Simulation summary

L12 AlNi3, -0.8% [111] uniaxial strain
functional: vdW-DF2
V/N: 12.0 A^3/atom

Hf2P3 in Cmcm, #63
functional: MS-PBEl
V/N: 17.8 A^3/atom

AgPd2 in I4/mmm, #139
functional: PET-OMat-S (machine-learned potential)
V/N: 16.1 A^3/atom

PtZr3Hf3Sb2 in P-62m, #189
functional: MS-B86bl
V/N: 21.4 A^3/atom

C40H60N2O6 in P-1, #2, external pressure of 1 GPa
functional: PET-OMAD-S+D3(BJ) (machine-learned potential)
V/N: 7.2 A^3/atom
observed: C40H60N2O6 (P-1) at ambient pressure: volume 8.25 Å³/atom (120 K, diffraction)

In2Cu2ZnS5 in P1, #1
functional: PET-OMAD-S (machine-learned potential)
V/N: 20.5 A^3/atom

Zn4S2SeTe in P3m1, #156, -1% [0001] uniaxial strain
functional: r²SCAN
V/N: 22.4 A^3/atom

SO2 in Aea2, at 3 GPa
functional: r2SCAN+D3(BJ)
V/N: 14.5 A^3/atom
observed: SO2 (Aea2) at ambient pressure: volume 18.45 Å³/atom (143 K, diffraction)

NbTiBa2O6 in P4/mmm, #123
functional: r²SCAN
V/N: 13.3 A^3/atom

Al3Sc2SiGe in P-1, #2, P-1-ordered, unlike-pair fraction 0%
functional: r²SCAN
V/N: 17.3 A^3/atom

Al2Ti5C3 MAX phase, -1% equibiaxial strain in (11-20)
functional: r²SCAN
V/N: 12.9 A^3/atom

Sc3Co2Zn in P4/mmm, spins ferromagnetic
functional: HSE
V/N: 17.3 A^3/atom